Within r²SCAN+U, VAsO5 (space group P212121) is found to have a formation energy of -1.7 eV/atom.
Within DFT-r2SCAN, lead cerium copper oxide (PbCe8Cu2O20) (space group I41/a) is found to have a volume of 13 Å³/atom.
Within DFT-r2SCAN, Tm3YBi4 intermetallic (space group Pm-3m) is found to have a density of 9.72 g/cm³, an energy above competing phases of 3 meV/atom and a states at Fermi level of 0.10 per eV per atom.
MnHf29N40 (space group Cm) was studied in DFT-r2SCAN (remark: the magnetic order is undecided), where its largest atomic moment equals 2.31 μB, its magnetisation equals 0.04 T and its lead of parallel spins over the best other order equals 0.0 meV per magnetic atom.
strontium calcium chromium oxide (Sr8Ca7CrO16) (space group P-1) was studied in r²SCAN0, where its calculated least direct gap equals 4.22 eV, its density equals 4.42 g/cm³ and its energy above competing phases equals 86 meV/atom.
The (110) surface plane of manganese gallium germanide (Mn3GaGe4) (space group P-4n2) was studied in DFT-r2SCAN, where its surface energy equals 0.9 J/m2.
Within DFT-r2SCAN, niobium vanadium germanide (Nb17V16Ge15) (space group Cm) is found to have a largest atomic moment of 0.70 μB, a magnetisation of 0.00 T and a size of the spin polarisation at Fermi level of 6 %.
beta-MgMoO4 (space group C2/m) was studied in r²SCAN+rVV10, where its formation energy equals -2.5 eV/atom. In the lab, it shows a formation enthalpy of -1400 kJ/mol (298 K, Kubaschewski's thermochemical tables).